Computed values

Nb6SnIr (Pm-3) by rev-vdW-DF2 → volume per atom 18.0 Å3/atom
HgMgSe2 (No. 123) by WC (remark: doubtful: it includes the strain energy of another functional's geometry) → ΔE_mix vs. Fm-3m MgSe and Fm-3m HgSe 30.79 meV atom⁻¹
Cu2LaSc (No. 123), in the unit cell of LaScZn2 by WC → average DOS within approximately ±0.2 eV of the Fermi level 1.007 states/eV per atom, mean Fermi velocity ⟨v_F⟩ 3.422 10⁵ m/s, orientationally averaged unscreened plasma frequency 4.396 eV, basal-plane Drude plasma energy ħω_p 4.731 eV, Drude plasma frequency for light polarized along c 3.634 eV, direction-averaged ρλ 11.19 10⁻¹⁶ Ω m²
CdI4Li2 (No. 111), ε_biax = +2.4% in the (001) plane by B1WC → computed energy band gap 3.59 eV
Ni3Si (P63/mmc) by BEEF-vdW → average DOS within approximately ±0.2 eV of the Fermi level 0.609 states/eV per atom
Al4BiPSb2 (No. 160) by TASK → harmonic mean of the directional hole effective masses 0.220 m₀
In2Pd3S2 (No. 166) by PET-OMAD-S (machine-learned potential) → ΔE_f -0.52 eV atom⁻¹
Cs2F6GaRb (No. 148) by SevenNet-0 (machine-learned potential) → volume per atom 20.3 Å3/atom
AgGaSe4Zn2 (No. 121), -1.2% uniaxial strain parallel to [110] by Hartree-Fock → lowest optical-branch frequency at the BZ center (negative for an imaginary mode) 56.83 cm^-1
As2CoLaRu (No. 119), in the unit cell of SrRuCoAs2 by HSE06 hybrid DFT → average DOS within approximately ±0.2 eV of the Fermi level 0.309 states/eV per atom
Ag2MgSc3 (No. 123) by PET-MAD-S 1.6 (machine-learned potential) (remark: without LO-TO splitting) → top zone-centre optical mode 262 cm^-1
BaBrClH (No. 6), pressurized to 2 GPa by r2SCAN meta-GGA (remark: without LO-TO splitting) → top zone-centre optical mode 4388 cm^-1
ScCu4Ga (Cmmm) by vdW-DF2 (remark: doubtful: it includes the strain energy of another functional's geometry) → ΔE_f -0.09 eV atom⁻¹
AgBa2Br6Li (No. 146) by GGA-PBEsol → incompressibility 17 GPa
BeCs4Sb2 (No. 166) by r2SCAN meta-GGA (remark: without LO-TO splitting) → top zone-centre optical mode 707 cm^-1
BaCaLi2P2 (No. 164) by MS1 → computed smallest valence-to-conduction band gap at the same k-point 1.511 eV
AlGaSi2O6 (P31m) by GGA-PBEsol → harmonic mean of the directional hole effective masses 0.688 m₀, G_VRH 73.21 GPa, Young's modulus E in the Hill approximation 187.8 GPa, highest Γ-point phonon frequency of the simulation cell 810.8 cm^-1, ΔE_mix vs. P-31m GaSiO3 and P-31m AlSiO3 -18.16 meV atom⁻¹, Poisson's ratio ν_H in the Hill approximation 0.283
Pb2SeTe (Pmm2) by optB88-vdW → computed energy band gap 0.40 eV [expt.: PbSe0.5Te0.5 (alloy, Fm-3m): band gap = 0.3 eV (300 K, optical gap)]
C3SSe2Y6 (No. 12), ε_biax = +1.5% in the (001) plane by r2SCAN meta-GGA (remark: without LO-TO splitting) → top zone-centre optical mode 446 cm^-1
InRu3Sc2 (No. 65) by HSE06 hybrid DFT → lowest optical-branch frequency at the BZ center (negative for an imaginary mode) 99.67 cm^-1
LaTi2CoPd (I4mm) by MACE-MPA-0 (machine-learned potential) (remark: without LO-TO splitting) → top zone-centre optical mode 208 cm^-1
TiSiO4 (Pnc2) by r2SCAN meta-GGA → crystallographic density D_x 4.367 g/cm3, average nearest-neighbor distance 1.774 Å, a-axis length 4.716 Å, b lattice parameter 4.366 Å, unit-cell edge length c 5.169 Å, average Ti-site bond length (6 nearest neighbors) 1.957 Å
Al5As5GaP (No. 156) by MGGAC → effective mass of electrons 0.36 m₀
Zn4Se3SF4 (P1) by GGA-PBEsol (remark: doubtful) → harmonic mean of the directional hole effective masses 2.109 m₀